formula & space group & system & theory & result & measured \\
\hline
Na$_2$K$_2$Se$_3$S$_3$ & P1 & - & an optimally tuned hybrid (PBE-based) & optimally tuned short-range exact-exchange fraction 35.2 %; Wannier spread Ω of the orbital used for tuning 4.06 Å² & - \\
CoSe$_2$Cl$_2$ & P2/m & - & HSE06+D3 & magnetic moment per atom 0.05 μB/atom & - \\
Cd$_4$CsAs$_3$ & P4/mmm & - & HSE06 hybrid DFT & calculated E$_g$ 0.84 eV & - \\
cubic ZrTc$_2$Ga & Fm$\bar{3}$m & - & r2SCAN meta-GGA & calculated E$_g$ 0.00 eV & - \\
Li2BiInS4 & C2/c & - & r2SCAN meta-GGA & atomic volume 20.3 Å3/atom & - \\
NiHfP & P$\bar{6}$m2 & - & r2SCAN meta-GGA & magnetic moment per atom 0.00 μB/atom & - \\
NaBC & P63/mmc & - & G0W0 from r2SCAN & smallest direct energy gap from single-shot GW with r²SCAN orbitals and eigenvalues 2.11 eV; G₀W₀/r²SCAN gap difference E$_g$(direct) − E$_g$(fundamental) 0.14 eV & - \\
Cs2PtI6 & Fm-3m & temperature: 300 & r2SCAN+rVV10 & maximum directional lattice thermal conductivity at 300 K from the Boltzmann transport equation with r2SCAN 0.35 W m-1 K-1; r2SCAN BTE phonon thermal conductivity κ$_{ph}$ in the direction of poorest heat conduction at 300 K 0.35 W m-1 K-1; r2SCAN Boltzmann-transport lattice thermal conductivity anisotropy (highest/lowest direction) at 300 K 1.00; directionally averaged lattice thermal conductivity κ$_l$ at 300 K for a monoisotopic composition (Peierls–Boltzmann equation, r2SCAN) 0.35 W m-1 K-1; mean fractional phonon linewidth ⟨Γ/ω⟩ at T = 300 K from vdW-corrected r²SCAN 5.8 %; coherence fraction κ$_C$/(κ$_P$ + κ$_C$) at 300 K in vdW-corrected r2SCAN 16 % & - \\
CsMnAs & P4/nmm & - & HSE06 hybrid DFT & calculated E$_g$ 1.63 eV & - \\
PtSrP & P6$_3$/mmc & - & r2SCAN meta-GGA & E$_f$ -1.24 eV atom⁻¹ & - \\
AlRuFe$_2$ & F$\bar{4}$3m & compare: mixture & GGA-PBE & equilibrium volume V$_0$ (GGA-PBE) 12.73 Å3/atom; GGA-PBE formation energy E$_{form}$ -0.208 eV atom⁻¹; largest local magnetic moment in PBE 2.58 μ_B & - \\
Hg3Mo2O8 & C2/m & - & r2SCAN+D4 & crystallographic density D$_x$ 6.77 g/cm³ & - \\
SrCu2O4 & Fmmm & - & r2SCAN meta-GGA & magnetic moment per atom 0.00 μB/atom & - \\
NaKTe & P6$_3$mc & - & HSE06 hybrid DFT & calculated direct band gap 2.60 eV & - \\
CdLi$_2$GeS$_4$ & I$\bar{4}$ & - & vdW-DF3-opt2 & atomic volume 21.2 Å3/atom & CdLi2GeS4 (Pmn21): volume 21.10 Å³/atom (296 K, diffraction) \\
Cs$_2$SeI$_6$ & Fm$\bar{3}$m & - & G0W0 with spin-orbit coupling & calculated E$_g$ 1.58 eV & - \\
Na$_6$Te$_5$ & Imm2 & - & r2SCAN meta-GGA & E$_f$ -0.86 eV atom⁻¹ & - \\
PtLi$_2$NaH$_3$ & P4/mmm & - & GGA-PBEsol & atomic volume 10.8 Å3/atom & - \\
Ta$_3$KTe$_6$ & C2/m & - & optB86b-vdW & atomic volume 29.6 Å3/atom & - \\
Be$_2$NaK$_3$F$_8$ & P$\bar{3}$m1 & - & r2SCAN meta-GGA & E$_f$ -3.31 eV atom⁻¹ & - \\
Rh$_2$Ru$_2$Lu$_5$La & Cm & - & r2SCAN meta-GGA & atomic volume 22.8 Å3/atom & - \\
LuSBr & R-3m & - & r2SCAN meta-GGA & crystallographic density D$_x$ 5.73 g/cm³; cohesive energy E$_c$ 4.99 eV atom⁻¹ & LuSBr (FeOCl type, Pmmn): density 5.67 g/cm³ (X-ray density) \\
TaW2SbS6 & C2/m & no spin & optB86b-vdW & crystallographic density D$_x$ 7.22 g/cm³; N(E$_F$) 0.051 per eV per atom & - \\
Ga$_5$Zn$_2$Au$_4$Ca$_3$ & Immm & - & r2SCAN meta-GGA & E$_f$ -0.56 eV atom⁻¹ & - \\
NbON & Pca21 & - & DD-r2SCANH with spin-orbit coupling & difference between the lowest direct and fundamental band gaps (E$_{dir}$ − E$_g$) in DD-r2SCANH 0.00 eV & - \\
K2PdP2 & Cmcm & - & DD-r2SCANH with spin-orbit coupling & difference between the lowest direct and fundamental band gaps (E$_{dir}$ − E$_g$) in DD-r2SCANH 0.07 eV & - \\
AgYCaS$_3$ & P$\bar{3}$m1 & - & r2SCAN meta-GGA & E$_f$ -1.77 eV atom⁻¹ & - \\
CaLaO$_4$B & Pmm2 & - & r2SCAN meta-GGA & atomic volume 14.2 Å3/atom & - \\
TaBiBa$_2$O$_6$ & R$\bar{3}$ & - & r2SCAN meta-GGA & atomic volume 15.8 Å3/atom & - \\
AgCs$_2$I$_5$ & Pmm2 & - & HSE06 hybrid DFT & calculated E$_g$ 1.50 eV & - \\
PbNaSeBr & P4/nmm & gap: HSE06, wavelength: 589, thickness: 500 & r2SCAN meta-GGA & calculated Kane parameter E$_p$ for the transition across the lowest direct bandgap 2.32 eV & - \\
Ti$_2$ZnMgO$_6$ & R3 & - & HSE06 hybrid DFT & calculated direct band gap 4.93 eV & - \\